Within GGA-PBE, tetragonal HfNbO4 (P-4m2, no. 115) (-1% biaxial strain in the (001) plane) is found to have a cell length a of 3.542 Å, a cell length c of 5.173 Å, a calculated density of 8.580 g/cm³, an average nearest-neighbor distance of 2.042 Å, a shortest O–neighbor distance in the first coordination shell of 2.032 Å and a maximum first-shell O–neighbour separation r_max of 2.051 Å. Within GGA-PBEsol, monoclinic ordered Ga0.5Al0.5P0.25As0.75 (Cm, no. 8) (+1% uniaxial strain along [100]) is found to have a maximum first-shell P–neighbour separation r_max of 2.396 Å and a mean lateral strain ε_lat of -0.210 %. Within LDA, trigonal Au3Bi3In2Sn (P3m1, no. 156) is found to have a DOS near EF (about ±0.2 eV) of 0.375 states/eV per atom. tetragonal ordered GaSb0.25As0.5P0.25 (P-42m, no. 111) (+2% biaxial strain in the (001) plane) was studied in GGA-PBEsol, where its V/N equals 24.2 A^3/atom. Within rVV10, monoclinic ordered MnGeSeTe0.5S0.5 (Pm, no. 6) (remark: not the ground state) is found to have a maximum spin magnetic moment on a single atom of 4.301 Bohr magnetons. tetragonal AlGaN3Sc (I4mm, no. 107) (+3% uniaxial strain along [110], other dimensions held) was studied in GGA-PBE, where its average nearest-neighbor distance equals 2.042 Å, its shortest Sc–neighbor distance in the first coordination shell equals 2.179 Å and its maximum first-shell Sc–neighbour separation r_max equals 2.244 Å. Within MACE-MPA-0 (machine-learned potential), monoclinic As3Ga5InP3 (Pm, no. 6) (-4.5% uniaxial strain along [100]) is found to have a V/N of 22.7 A^3/atom. Experiment gives CdGeLi2O4 (Pmn21) a volume of 11.65 Å³/atom (diffraction). Within PBE+D3(BJ), monoclinic CdGeLi2O4 (C2/m, no. 12) is found to have a V/N of 10.4 A^3/atom.